Simulation summary

According to LDA, GeSiO4 in P-6m2 has a cell volume per atom of 18.5 Å3/atom.

According to CHGNet 0.3.0 (machine-learned potential), Li₂PbSi in P6₃/mmc has a cell volume per atom of 21.5 Å3/atom.

When AsI3 (R-3) is measured, the volume is 40.19 Å³/atom (diffraction). According to PET-OMat-S+D3(BJ) (machine-learned potential), AsI3 in P-31m has a cell volume per atom of 37.0 Å3/atom.

According to r2SCAN, InAlN₂ in P6̄m2 (pressure: 8 GPa) has a cell volume per atom of 12.1 Å3/atom.

According to rev-vdW-DF2, Ge2BiSbTe5 in R3m has a cell volume per atom of 31.3 Å3/atom.

When Na2La2Ti3O10 (I4/mmm) at ambient pressure is measured, the volume is 12.36 Å³/atom (diffraction). According to PBEsol, Ruddlesden–Popper Na₂La₂Ti₃O₁₀ (pressure: 2 GPa) has a cell volume per atom of 12.1 Å3/atom.

According to MACE-MPA-0 (machine-learned potential), Ge₂HfN₄ in P2₁/m has a cell volume per atom of 13.8 Å3/atom.

At the PET-OMAD-S (machine-learned potential) level, WMo in Pmm2 (-2.4% [010] uniaxial strain) shows a cell volume per atom of 15.4 Å3/atom.

According to LDA, Al2NP in P-6m2 (at 6 GPa) has a cell volume per atom of 14.6 Å3/atom.

According to PET-OMat-S (machine-learned potential), GaAl₂Sb₃ in P3m1 (pressure: 4 GPa) has a cell volume per atom of 28.1 Å3/atom.

In the lab, CdCl2 (R-3m) shows a volume of 24.94 Å³/atom (diffraction). According to r2SCAN+D3(BJ)-ATM, CdCl₂ in R3̄m has a cell volume per atom of 25.0 Å3/atom.

According to PBEsol, SnGe₃Si₂N₈ in Pm has a cell volume per atom of 12.3 Å3/atom.